Computed values

Crystal	Space group	Functional	Remark	Result	measured
Na2Cu2NpS4	C2/m	r2SCAN	-	effective density of valence states at 300 K 3.6e+19 per cm³; distance to the next valence band of its spin 0.43 eV; distance to the valence top of the other spin 0.16 eV	-
Co₃O₃(PO₄)	#160	r²SCAN+U	-	bulk over shear modulus 2.98; longitudinal sound speed 7.28 km/s; transverse sound speed 3.51 km/s; mean sound speed 3.94 km/s; Debye temperature 526 K; minimum lattice thermal conductivity 1.6 W/(m K)	-
CuSe	Cmcm	r2SCAN	-	interband ε2 (0.5 eV) 20; interband ε2 (0.75 eV) 8.5; interband ε2 (1 eV) 5.2; interband ε2 (1.25 eV) 5.2; interband ε2 (1.5 eV) 3.6; interband ε2 (2 eV) 8.4	-
YSc₅Ru₄	#123	r2SCAN	-	wavelength (dip in reflectance) 630 nm; reflectance (dip in reflectance) 40 %	-
ErNi4Au	F-43m	r2SCAN	-	sizes of spin moments without 4f moments (with spin-orbit coupling, Ni) 0.34 μB; net spin moment without 4f moments (with spin-orbit coupling) 1.11 μB per formula unit	-
NbNi₃Se₄	#215	r2SCAN	-	magnetisation 0.21 T; spin polarisation at Fermi level -98 %	-
MgPtAu₂O₄	#10	r2SCAN	-	field gradient Vzz (Mg) 1.63 ×10²¹ V/m²; field gradient's asymmetry (Mg) 0.23; quadrupole coupling size (Mg) 7.84 MHz; highest NQR line (Mg) 2.33 MHz	-
InPuVCl₆	#163	r²SCAN+U+rVV10 shifted to the HSE06 gap	-	refractive index at 589 nm (across c) 1.91; refractive index at 589 nm (along c) 1.86	-
CoMn₂RuN₄	#1	r2SCAN	-	mean Bader charge (Co) 1.04 e; mean Bader charge (Mn) 1.40 e; mean Bader charge (Ru) 1.08 e; mean Bader charge (N) -1.23 e	-
Li₂CdSiS₄	#31	r²SCAN shifted to the HSE06 gap	-	refractive index at 589 nm (along a) 2.20; refractive index at 589 nm (along b) 2.15; refractive index at 589 nm (along c) 2.19	-
Ca₄Bi₂O	#11	r²SCAN+rVV10	-	elastic constant (C46) 3.4 GPa	-
Sc₃Mg₂Al	#164	r2SCAN	-	field gradient Vzz (Mg) -0.02 ×10²¹ V/m²; field gradient Vzz (Al) 0.19 ×10²¹ V/m²; field gradient's asymmetry (Al) 0.00; quadrupole coupling size (Al) 0.674 MHz; highest NQR line (Al) 0.202 MHz	-
FrLaS₂	#194	HSE06	-	calculated band gap 3.32 eV	-
CaFeRhC₂	#119	r2SCAN	-	magnetic moment 0.00 μB per atom	-
Li₄Sr₃Si₂N₆	#12	r²SCAN with spin–orbit coupling	-	valence spin splitting 0.00 meV; valence spin splitting coefficient α 0.00 eV Å; conduction spin splitting 0.00 meV; conduction spin splitting coefficient α 0.00 eV Å	-
Pd₂AuZn₉	#123	r2SCAN	-	electrons per atom (filled shells, Pd 4d) 9.6; band centre from the Fermi level (filled shells, Pd 4d) -3.64 eV; electrons per atom (filled shells, Au 5d) 9.8; band centre from the Fermi level (filled shells, Au 5d) -5.55 eV; electrons per atom (filled shells, Zn 3d) 10; band centre from the Fermi level (filled shells, Zn 3d) -7.91 eV	-
K₂SmHoTe₄	#10	r²SCAN+rVV10	4f levels left out	energy above hull 2 meV/atom; density 5.32 g/cm³; formation energy with spin-orbit coupling -1.644 eV/atom	-
Fe₃V₂Sb(PO₄)₆	#146	HSE06	-	calculated least direct gap 1.73 eV; calculated band gap with spin-orbit coupling 1.69 eV	-
Gd8Rh5C12	C2/m	r2SCAN	-	electrons per atom (filled shells, Gd 5d) 1.9; band centre from the Fermi level (filled shells, Gd 5d) -3.43 eV; electrons per atom (filled shells, Gd 4f) 7.1; band centre from the Fermi level (filled shells, Gd 4f) -5.17 eV; electrons per atom (filled shells, Rh 4d) 8.2; band centre from the Fermi level (filled shells, Rh 4d) -2.63 eV	-
ordered SrGe₁.₅Si₀.₅	#69	r2SCAN	-	resistivity times mean free path along worst axis 40.0 ×10⁻¹⁶ Ω m²	-
Ba₂InSbTe₅	#36	r²SCAN+rVV10	-	volume 36.3 Å³ per atom	Ba2InSbTe5 (Pnma): volume 35.34 Å³/atom (153 K, diffraction)
NaPdPtO4	Imma	r2SCAN	-	sizes of spin moments (with spin-orbit coupling, Pd) 0.53 μB	-
Ta₄SiB	#124	r2SCAN	-	mean interband ε2 from 800 to 2500 nm 32	-
Na₂PbUF₈	#47	r²SCAN+U	-	mean Bader charge (Na) 0.92 e; mean Bader charge (Pb) 1.62 e; mean Bader charge (U) 2.88 e; mean Bader charge (F) -0.79 e	-